| Compound | Space group | System | Functional | Remark | Result | experimental value |
|---|---|---|---|---|---|---|
| CsMgAs | P4/nmm | - | DFT-PBEsol | doubtful | static dielectric constant ε0 12 | - |
| Mn₂CoGa | P4mm | lattice parameters set to Mn₂CoAl values | DFT (LDA) | - | magnetic moment 1.6 μB/atom | unstrained Mn2CoGa (F-43m): saturation moment per atom 0.5125 μB (polycrystal, 5 K, SQUID VSM magnetisation) |
| Cd₃Ga₃Sb₃Se₂S | Cm | - | mBEEF | doubtful: it includes the strain energy of another functional's geometry | ΔEf -0.4 eV per atom | - |
| YSO | Cmce | - | DFT-PBEsol | without LO-TO splitting | highest Γ-point phonon frequency 569 cm-1 | - |
| ScNbO₄ (scandium niobate) | Cmc2₁ | ε_biax = +0.8% in the (001) plane | PET-MAD-S 1.6 (machine-learned potential) | - | strain energy 1.502 meV per atom; avg. in-plane stress (+ = tension) 2.275 GPa | - |
| Ti4GaSi | I422 | - | DFT-r2SCAN | - | room-temperature resistivity 33 uOhm cm | - |
| In₃Al₂Sb₂As₃ | R3m | ε_[11̄00] = -1%, uniaxial | DFT-PBEsol | - | mean atomic volume 28 Å^3/atom | - |
| Hg₃Zn₃Se₄Te₂ | Cm | pressure: 1 GPa | B1WC | - | calculated band gap 0.7 eV | - |
| SrTiF₆ (strontium hexafluorotitanate) | R3̄m | - | PET-MAD-S 1.6+D3(BJ) (machine-learned potential) | - | mean atomic volume 13 Å^3/atom | - |
| SrBi₂O₆ | P3̄1m | ε_biax = +4.5% in the (101̄0) plane | r2SCAN+SOC | - | mean atomic volume 17 Å^3/atom | unstrained SrBi2O6 (P-31m): volume 15.77 Å³/atom (diffraction) |
| CaSnF6 | Fm-3m | - | DFT (LDA) | - | static dielectric constant ε0 5 | - |
| ZrWV2 | Fm-3m | - | DFT-PBEsol | - | mean atomic volume 16 Å^3/atom | - |